PBEsol predicts that a 2D form of Sb2Te2Se has an ionization potential of 5.0 eV.

r²SCAN predicts that ordered In0.5Ga0.5P0.5As0.5(11-20) surface (P3m1) (film thickness 8.1 Å) has an ionization potential of 5.5 eV.

r²SCAN gives the (11-20) surface of Al2CO (P-6m2) (5.2 Å film) an ionization potential of 5.0 eV.

rVV10 predicts that a sheet of SnMgO2 (Aem2) (3 layers) has an ionization potential of 5.1 eV.

PBEsol gives PbMgS2(010) surface (Pmmn) (film thickness 11.4 Å) an ionization potential of 4.5 eV.

PBE predicts that CuPt-ordered In0.5Al0.5P(11-20) surface (R3m) (film thickness 8.0 Å) has an ionization potential of 5.7 eV.

PBE predicts that ordered AlP0.2As0.6Sb0.2(010) surface (Imm2) (film thickness 8.2 Å) has an ionization potential of 5.0 eV.

LDA gives vacancy-ordered double perovskite SnCs2Cl6(111) surface (film thickness 17.9 Å) an ionization potential of 6.9 eV.

LDA predicts that In5N2P2As(100) surface (I-4m2) (film thickness 5.9 Å) has an ionization potential of 5.0 eV.

PBE predicts that a 2D form of CrCl3 has an ionization potential of 6.6 eV.

PBEsol predicts that ThSiO4(110) surface (I41/amd) (film thickness 7.6 Å) has an ionization potential of 7.0 eV.

HSE06 predicts that a sheet of rucklidgeite (PbBi2Te4) (R-3m) (1 layer) has an ionization potential of 5.7 eV.

PBEsol predicts that the (010) surface of SnGeO4 (Cmmm) (10.0 Å film) has an ionization potential of 7.2 eV.

r²SCAN predicts that the (001) surface of Sc2TaNbO8 (Immm) (3.4 Å film) has an ionization potential of 6.6 eV.

HSE06@PBE predicts that ordered Ge0.5Si0.5O2(100) surface (P-421m) (film thickness 8.7 Å) has an ionization potential of 9.8 eV.

vdW-DF-C09 predicts that AlN(11-20) surface (film thickness 6.3 Å) has an ionization potential of 5.9 eV. Experimentally, AlN (P63mc) has an ionisation energy of 9.5 eV (air-exposed epitaxial film, unchanged after sputter and anneal, synchrotron ARUPS).

LDA gives the (001) face of TiO2(B) (film thickness 6.3 Å) an ionization potential of 7.2 eV. When TiO2 (P42/mnm) is measured, the ionisation energy is 7.36 eV (single crystal, (001) face, photoelectron spectroscopy).

LDA predicts that a 2D form of ordered W0.5Mo0.5S2 (C2/m) (2 ML) has an ionization potential of 5.6 eV.

rev-vdW-DF2 gives Sn2SiGe3(11-20) surface (P3m1) (d_slab = 4.2 Å, hydrogen termination) an ionization potential of 5.1 eV.

HSE06@PBE gives ordered Ga0.5Al0.5P(100) surface (P-4m2) (film thickness 5.8 Å) an ionization potential of 6.0 eV.

HSE06 predicts that O3-CoNaO2(11-20) surface (film thickness 5.8 Å) has an ionization potential of 4.9 eV.

PBEsol+D3(BJ) predicts that a 2D form of InSbSTe2 (R3m) (2 ML) (remark: doubtful) has an ionization potential of 5.6 eV.

LDA predicts that R8 Si(11-20) surface (d_slab = 16.5 Å, hydrogen termination) has an ionization potential of 4.5 eV.

r2SCAN+D3(BJ) gives a 2D form of P2Se3 (P21/c) (2 ML) an ionization potential of 5.5 eV.

PBE+D3 gives In2CdSe4(101) surface (I-42m) (film thickness 5.2 Å) an ionization potential of 6.2 eV.

PBE predicts that ordered In0.4Ga0.4Al0.2Sb(11-20) surface (R3m) (film thickness 4.5 Å) has an ionization potential of 4.9 eV.

PBE gives ordered AlP0.5As0.5(11-20) surface (R3m) (film thickness 7.9 Å) an ionization potential of 5.6 eV.

PBE gives Se replacing Cl (next to 1 Mg and 2 Zn) in a sheet of ZnMg2Cl6 (1/18 substitution) (remark: doubtful) an ionization potential of 7.2 eV.

HSE06@PBE predicts that the (11-20) surface of α-GeTe (R3m) (4.2 Å film) has an ionization potential of 4.8 eV.

HSE06 predicts that zincblende BP(110) surface (F-43m) (film thickness 4.8 Å) (remark: doubtful: the step to a band edge, which was taken from another method's bands, may not hold here) has an ionization potential of 6.1 eV.

PBE0@PBE gives AlNO4(100) surface (I-4) (film thickness 4.6 Å) an ionization potential of 9.4 eV.

PBE gives rutile GeO2(100) surface (P42/mnm) (film thickness 4.4 Å) an ionization potential of 8.7 eV.